{"formula": "C4TaV2W", "sg": "P2/m", "xc": "r2SCAN", "computed bandgap energy [eV]": 0.0}
{"formula": "CdIn2N4Si", "sg": "I-42m", "case": "at 5 GPa", "xc": "DSH", "computed E_g (direct) [eV]": 2.407}
{"formula": "Al5As5GaSb", "sg": "P3m1", "xc": "WC", "computed bandgap energy [eV]": 0.2}
{"formula": "CsSe2Y", "sg": "R-3m", "xc": "PBEsol", "cell volume per atom [A^3/atom]": 31}
{"formula": "CuHfTi", "sg": "I4mm", "case": "+3% uniaxial strain along [100], other dimensions held", "xc": "r2SCAN", "density of states within about 0.2 eV of the Fermi energy [states/eV per atom]": 0.511, "mean Fermi velocity ⟨v_F⟩ [10⁵ m/s]": 3.393, "strain energy E_s [meV per atom]": 9.079, "σ_uniaxial (tensile > 0) [GPa]": 5.644}
{"formula": "Al5NiY", "sg": "P4/mmm", "xc": "r2SCAN", "electron-phonon resistivity at 300 K [μΩ-cm]": 11}
{"formula": "F6NiV", "sg": "R-3", "xc": "r2SCAN", "remark": "not the ground state", "density [g/cm³]": 3.917, "nearest-neighbor distance averaged over all atoms [Å]": 1.866, "lattice parameter a [Å]": 4.962, "unit-cell parameter c [Å]": 13.34, "average distance from the V site to its 6 nearest neighbors [Å]": 1.849}
{"formula": "Hf2Ir6Sc3Zr", "sg": "C2/m", "xc": "HSE06", "cell volume per atom [A^3/atom]": 17}
{"formula": "hexagonal FeGe", "case": "-3.6% uniaxial strain along [1-100]", "measured": "unstrained FeGe (P6/mmm): ordered moment 1.7 μB (for Fe, roughly)", "xc": "PBEsol", "density of states within about 0.2 eV of the Fermi energy [states/eV per atom]": 0.792, "spin polarization P close to the Fermi level [%]": -61.30, "maximum local spin moment [Bohr magnetons]": 1.582, "strain energy E_s [meV per atom]": 12.94, "σ_uniaxial (tensile > 0) [GPa]": -7.866}
{"formula": "Ba2F2GeTe2", "sg": "P-4m2", "xc": "PBEsol", "lowest zone-center optical phonon frequency (negative if imaginary) [1/cm]": 35.81}
{"formula": "Cl6LiNa2Tl", "sg": "Fm-3m", "xc": "r2SCAN", "density [g/cm³]": 3.007, "nearest-neighbor distance averaged over all atoms [Å]": 2.719, "lattice parameter a [Å]": 10.12, "average distance from the Na site to its 12 nearest neighbors [Å]": 3.580}
{"formula": "CaAlGeH", "sg": "P3m1", "xc": "PBEsol", "lowest zone-center optical phonon frequency (negative if imaginary) [1/cm]": 140.0, "mean electronic dielectric constant ε_∞": 15.04, "directionally averaged long-wavelength refractive index": 3.878}